When B20 RuGe in P2₁3 is calculated with r2SCAN, the formation energy is -0.25 eV/atom. When berthierite (FeSb₂S₄) is calculated with revPBE+D3 (remark: D3 may have made this false), the volume is 19.9 Å³/atom. Experiment gives FeSb2S4 (Pnma) a volume of 21.77 Å³/atom (diffraction). We ran MS2 on WCl4 in C2/m and found that its magnetic moment is 0.00 μB/atom. When ceria (CeO₂) in Fm-3m is calculated with r2SCAN+D3, the formation energy is -3.74 eV/atom. As measured, it has a formation enthalpy of -1090.3 kJ/mol (fluorite, 298.15 K). We ran vdW-DF-cx on Na2Ga2GeS6 in Fdd2 and found that its formation energy is -0.84 eV/atom. We ran r2SCAN+rVV10 on Mg4Nb2O9 in P-3c1 and found that its lattice constant a is 5.147 Å and its lattice constant c is 13.964 Å. In the lab, it shows a = 5.161, c = 14.028 Å (diffraction). When Ag₂PdO₂ in Immm is calculated with PBE+D3, the lattice constant a is 2.997 Å, the lattice constant b is 4.557 Å and the lattice constant c is 9.947 Å. As measured, it has a = 3.008, b = 4.555, c = 9.898 Å (diffraction, on the paper's own axes). We ran optB88-vdW on rock-salt LaN in Fm-3m and found that its lattice constant a is 5.300 Å. As measured, it has a = 5.295 Å (NaCl type). We ran r2SCAN+rVV10, corrected for spin-orbit coupling on USi₃ in Pm-3m and found that its formation energy is -0.35 eV/atom. When it is measured, the formation enthalpy is -31.6 kcal/mol, or -0.343 eV/atom (298 K). We ran revTPSS on A15 Cr₃Ga and found that its lattice constant a is 4.543 Å. Experiment gives Cr3Ga (Pm-3n) a = 4.645 Å (Cr3Si type). We ran B3LYP on BaMn₂Sb₂ in I4/mmm and found that its calculated band gap is 1.50 eV. In experiments on BaMn2Sb2 (I4/mmm), the band gap is 0.41 eV (tetragonal ThCr2Si2-type, four-probe electrical resistivity). We ran PBE0 on monoclinic B₂S₃ in P2₁/c and found that its calculated least direct gap is 4.24 eV. We ran revTPSS on Mo and found that its magnetic moment is 0.00 μB/atom. When Ba₂CuTeO₆ in C2/m is calculated with r2SCAN+D3 (remark: in its own antiferromagnetic order), the magnetic moment is 0.00 μB/atom. When LuAu2 in I4/mmm is calculated with optB88-vdW, the formation energy is -0.91 eV/atom. When alpha-MnS in Fm-3m is calculated with HSE06+D3 (remark: D3 may have made this false; in its own antiferromagnetic order), the magnetic moment is 0.00 μB/atom.